Formula; Symmetry; System; Method; Remark; Result; measured
Nd2NiSi3; P-6m2; -; r²SCAN; -; magnetic moment per atom 1.12 Bohr magnetons per atom; -
GeSnS3Se; P3m1; -4.5% biaxial strain in the (0001) plane, other dimensions held; PBE+D3(BJ); -; calculated E_gap 0.00 eV; -
iron monoboride (FeB); Pnma; -1% uniaxial strain parallel to [001]; GGA-PBEsol; -; "unit cell dimension a 5.331 Å; b lattice parameter 2.950 Å; lattice parameter c 3.918 Å; mass density 7.185 g cm⁻³; mean nearest-neighbour (NN) spacing 1.947 Å; shortest Fe–neighbor distance in the first coordination shell 2.102 Å"; "FeB (Pnma): a = 5.51, b = 2.95, c = 4.06 Å (powder, room-temperature XRD, on the paper's own axes); unstrained FeB (Pnma): density 6.75 g/cm³"
strontium titanate (SrTiO3); Pm-3m; under 20 GPa pressure; LDA; -; V/N 10.5 A^3/atom; SrTiO3 (Pm-3m) at ambient pressure: volume 11.91 Å³/atom (diffraction)
K3Ta2NbO9; P4/mmm; -; HSE06@PBE; -; calculated lowest direct band-gap energy E_dir 4.128 eV; -
VMn2P12; C2/c; -; GGA-PBE; -; "unit cell dimension a 15.92 Å; b lattice parameter 5.739 Å; lattice parameter c 10.55 Å; angle between the a and c axes of the conventional cell 115.4 deg"; -
Ba2ZrPbO6; Fm-3m; +1.5% (111) biaxial strain, out-of-plane dimension fixed; r2SCAN+rVV10; doubtful; hole conductivity effective mass (directional harmonic mean) 1.329 mₑ; -
VNbO4; Pc; -1.6% biaxial strain in the (001) plane; GGA-PBEsol; -; magnetic moment per atom 0.33 Bohr magnetons per atom; -